Simulation summary

| compound | space group | system | measured | functional | remark | result |
|---|---|---|---|---|---|---|
| Ni-Bi compound Ni3Bi4 | C2/m, #12 | - | - | PBE | doubtful | longest distance from Bi to its first shell of neighbours 2.844 Å |
| α-tin monosulfide | Pnma, #62 | - | a = 4.329 Å (orthorhombic, a, setting, XRD, on the paper's own axes), density 5.08 g/cm³ (orthorhombic) | rVV10 | - | lattice constant a 11.53 Å; lattice constant b 4.066 Å; lattice constant c 4.432 Å; density 4.821 g/cm³; mean distance to the nearest neighbour 2.682 Å |
| cesium indium vanadium phosphide (Cs4InVP4) | I222, #23 | [010], [100] shear strain component = +4.5% | - | r2SCAN0 | doubtful: the step to a band edge, which was taken from another method's bands, may not hold here | calculated smallest direct gap 2.266 eV |
| LaScAl2O6 | P4/mmm | - | - | MACE-MPA-0 (machine-learned potential) | - | elastic constant C44 97.94 GPa |
| yttrium lanthanum aluminum oxide (YLaAl2O6) | P-3m1, #164 | - | - | PBE | - | formation energy -3.16 eV per atom |
| ordered In0.5Al0.5P | P3m1, #156 | - | - | PBEsol | - | shear modulus (Hill average) 36.97 GPa; Young's modulus (Hill average) 95.36 GPa; elastic constant C11 128.4 GPa; elastic constant C12 54.02 GPa; elastic constant C13 40.72 GPa |
| Pt2SeTe | - | sheet | - | PBE | - | density of states within about 0.2 eV of the Fermi level 0.677 states/eV per atom |
| W4SSe7 | P3m1 | - | - | LDA | - | calculated band gap 0.68 eV |
| zirconium molybdenum carbide (ZrMoC2) | P4/mmm, #123 | keeping the TaMoC2 lattice | - | r2SCAN | - | elastic Debye temperature 781.1 K |
| lead titanate (PbTiO3) | Amm2, #38 | - | PbTiO3 (P4mm): static permittivity 200 (ceramic, approximate) | PBE | - | static dielectric constant 116.6 |
| C3Si2 | R3m, #160 | under biaxial strain of -1% in the (11-20) plane | - | GFN1-xTB (tight binding) | - | volume 10.1 Å³ per atom |
| barium zirconium titanium oxide (Ba3ZrTi2O9) | Amm2, #38 | (100) biaxial strain, ε_∥ = +3%, ε_⊥ = 0 | - | PBE | - | mean distance to the nearest neighbour 2.117 Å; shortest distance from Ba to its first shell of neighbours 2.791 Å; longest distance from Ba to its first shell of neighbours 3.349 Å |
| ordered Ta0.5Nb0.5SeSI2 | - | nanosheet, uniaxial strain of +3% in the sheet plane, transverse to the shortest primitive vector, no Poisson relaxation | - | PBE | - | ionization energy 5.06 eV |
| ordered Ba0.5Sr0.5TiO3 | Fm-3m, #225 | under biaxial strain of +1.5% in the (001) plane | - | MACE-MPA-0+D3(BJ) (machine-learned potential) | - | volume 12.7 Å³ per atom |
| Ga2B2N3As | Pmm2, #25 | - | - | PET-OMat-S (machine-learned potential) | - | volume 12.5 Å³ per atom |
| ordered ZnS0.6Te0.4 | I4/mmm, #139 | keeping the Sn5S3Te2 lattice | - | LDA | doubtful: the k-mesh, or the interpolation on it, may be too coarse | density of states within about 0.2 eV of the Fermi level 0.308 states/eV per atom |
| ordered PbZr0.5Ti0.5O3 | I4mm, #107 | - | - | PBE | - | volume 14.1 Å³ per atom |
| lead selenite (PbSeO3) | - | nanosheet, in-plane strain: +1.5%, biaxial | - | PBEsol | - | mean distance to the nearest neighbour 1.831 Å; height between the outermost atoms 2.496 Å; shortest distance from Pb to its first shell of neighbours 2.314 Å; longest distance from Pb to its first shell of neighbours 2.633 Å |
| wurtzite aluminum nitride | P6_3mc, #186 | uniaxial [11-20] strain of -1.5% | unstrained AlN (P63mc): volume 10.43 Å³/atom (diffraction) | rev-vdW-DF2 | - | volume 10.5 Å³ per atom |
| Li-Mg-Pt compound LiMgPt4 | P-6, #174 | under biaxial strain of +3.6% in the (0001) plane | - | PBE | - | density of states within about 0.2 eV of the Fermi level 0.545 states/eV per atom; energy relative to the unstrained cell 34.75 meV/atom; mean in-plane stress, positive in tension 9.045 GPa |
| 2H graphite (carbon) | - | (0001) biaxial strain, ε_∥ = +1%, ε_⊥ = 0 | unstrained C (graphite, P63/mmc): band gap 0.0 eV (0 K) | r2SCAN | - | calculated band gap 0.00 eV |
| Cu-Co compound Cu3Co | Imm2, #44 | - | - | WC | - | volume 11.1 Å³ per atom |
| Li-Mg-In compound Li2MgIn | Fm-3m, #225 | - | - | PET-MAD-S 1.6 (machine-learned potential) | - | formation energy -0.27 eV per atom |
| TaTiSiGe | Pmmn, #59 | under biaxial strain of +1.2% in the (100) plane | - | MACE-MPA-0 (machine-learned potential) | - | volume 16.1 Å³ per atom |